Computed values

Ga2SeTe (P3m1, no. 156) was studied in PBE+D3(BJ), where its lattice constant a equals 3.946 angstrom and its c lattice constant equals 16.16 angstrom. Bi substituting for Se (site 3 of 5) in W4Se5Te3 (P3m1) (1 in 15) was studied in LDA (remark: doubtful), where its total magnetization of the cell equals 0.496 μ_B and its maximum spin magnetic moment on a single atom equals 0.126 μ_B. GeSe2Sn (Cmc21, no. 36) was studied in GGA-PBE, where its atomic volume equals 26.5 Å³ per atom. Within GGA-PBE, the L12 lanthanum tristannide (111) surface (Pm-3m, no. 221) (5.6 Å film) is found to have a work function of 3.70 eV. Yttrium replacing scandium in Ga2LiSc2 (P4/mbm, no. 127) (1 in 12) was studied in rev-vdW-DF2, where its density of electronic states g(E) within roughly 0.4 eV on either side of the Fermi level equals 0.757 states/eV per atom. Sb substituting for S in Ga4TeSSe2 (P3m1) (1 in 4) was studied in r2SCAN+D3(BJ)-ATM (remark: doubtful: the moment doesn't fit the electron count, so bands are partly filled on this k-mesh), where its computed largest Eg near the Fermi energy equals 0.479 eV and its computed energy of the lowest unoccupied state relative to the highest occupied state equals 0.000 eV. Within GGA-PBE, the (010) surface of Cu2SnS3 (Cc) (17.2 Å film) (remark: doubtful: it includes the strain energy of another functional's geometry) is found to have a γ_surf of 0.47 J m-2. Within GGA-PBEsol, the HfN2Ti (010) surface (Pmmn, no. 59) (6.6 Å film) is found to have a density of electronic states g(E) within roughly 0.2 eV on either side of the Fermi level of 0.360 states/eV per atom. the CoPW (001) surface (Pnma, no. 62) (6.7 Å film) was studied in r²SCAN, where its work function equals 4.26 eV. GeSSe (P3m1, no. 156) was studied in PBE+D3(BJ), where its c44 equals 11.61 GPa and its polycrystalline Poisson's ratio ν (Hill average) equals 0.253. The (11-20) surface of ZnSiPAs (R3m) (9.7 Å film) was studied in GGA-PBE, where its average distance from each atom to its closest neighbor equals 2.331 angstrom, its distance between the top and bottom atomic planes of the slab equals 8.755 angstrom and its minimum interatomic distance equals 2.246 angstrom. the H3LiMg (11-20) surface (R3c, no. 161) (9.9 Å film) was studied in HSE, where its computed energy gap equals 4.02 eV. The (010) surface of Ag3SnP7 (P21/m) (16.5 Å film) was studied in LDA, where its ionisation energy equals 5.30 eV. A neutral vacancy on the gold sublattice in AgAuCa2Sb4 (P-4m2, no. 115) (32-atom cell) was studied in GGA-PBEsol, where its density of electronic states g(E) within roughly 0.4 eV on either side of the Fermi level equals 0.509 states/eV per atom. Ag2Bi2Cl4STe (Amm2, no. 38) was studied in LDA (remark: doubtful: it includes the strain energy of another functional's geometry), where its energy of mixing ΔE_mix (reference states: AgBiSCl2 and AgBiTeCl2, both in space group Cmcm) equals -3.593 meV per atom. Within LDA, a neutral aluminum-on-phosphorus antisite in B3 aluminium phosphide (32-atom cell) is found to have a total magnetization of the cell of 1.998 μ_B and a maximum spin magnetic moment on a single atom of 0.696 μ_B. Zr substituting for Lu (next to 6 S) in LuSF (R-3m) (12.5% Zr) was studied in GGA-PBEsol (remark: doubtful), where its total magnetization of the cell equals 0.122 μ_B and its maximum spin magnetic moment on a single atom equals 0.044 μ_B. Within WC, the AgLiMg2 (110) surface (Fm-3m, no. 225) (4.7 Å film) (remark: doubtful: it includes the strain energy of another functional's geometry) is found to have a γ_surf of 0.82 J m-2. When bulk GeAs (monoclinic layered, C2/m) is measured, the band gap is 0.8 eV (single crystal, 77 K, scanning tunnelling spectroscopy). Within WC, the (100) surface of GeAs (I4mm) (16.8 Å film) is found to have a computed energy gap of 0.00 eV. Silver replacing platinum in platinum dialuminide (I4/mmm, no. 139) (under +1% of biaxial strain in the (001) plane, 1 in 8) was studied in GGA-PBEsol, where its lattice constant a equals 4.211 angstrom, its c lattice constant equals 5.861 angstrom, its mean dopant–neighbour distance over the 8 closest atoms equals 2.638 angstrom and its per-atom volume change ΔV/V0 equals 0.634 %. In substituting for Fe (site 2 of 3) in MnFe5Se6 (P-3m1) (20% In) was studied in LDA, where its density of electronic states g(E) within roughly 0.4 eV on either side of the Fermi level equals 0.921 states/eV per atom, its spin polarisation in the vicinity of the Fermi level equals -10.49 % and its maximum spin magnetic moment on a single atom equals 2.780 μ_B. Zirconium replacing tungsten (site 3 of 4) in MoN5W4 (Amm2, no. 38) (12.5% Zr) was studied in GGA-PBEsol, where its density of electronic states g(E) within roughly 0.4 eV on either side of the Fermi level equals 0.469 states/eV per atom. GeHfO8TiZr (P222, no. 16) was studied in GGA-PBEsol (remark: doubtful: the cell and its end members may not have kept one structure), where its energy of mixing ΔE_mix (reference states: HfZrTi2O8 and HfZrGe2O8, both in space group P422) equals -16.37 meV per atom. Within rSCAN, WMoN (I-4m2) is found to have a computed energy gap of 0.00 eV. Within GGA-PBE, the Al2AsP (11-20) surface (R3m, no. 160) (3.9 Å film) is found to have an ionisation energy of 6.02 eV. The (11-20) surface of Mo3CrN4 (P-6m2) (4.2 Å film) was studied in r²SCAN (remark: doubtful), where its density of electronic states g(E) within roughly 0.2 eV on either side of the Fermi level equals 0.414 states/eV per atom. GeSe6Sn2 (C2/m, no. 12) was studied in r2SCAN+D3(BJ), where its mean interlayer distance equals 6.171 angstrom. A 2D form of AsBi4ClTe4 (C2/m, no. 12) (1 layer) was studied in LDA, where its ionisation energy equals 5.05 eV. A neutral vacancy on the niobium sublattice in WC-type niobium mononitride (P-6m2, no. 187) (36-atom cell) was studied in GGA-PBE (remark: doubtful), where its density of electronic states g(E) within roughly 0.4 eV on either side of the Fermi level equals 0.198 states/eV per atom. the Ba2S3 (110) surface (I41md, no. 109) (4.3 Å film) was studied in HSE, where its ionisation energy equals 4.88 eV. The (010) surface of PbSO3 (P21/m) (5.3 Å film) was studied in MACE-MPA-0 (machine-learned potential), where its γ_surf equals 0.23 J m-2. Al3InP4 (P-43m) was studied in GGA-PBEsol, where its conduction-band effective mass equals 0.46 m_0.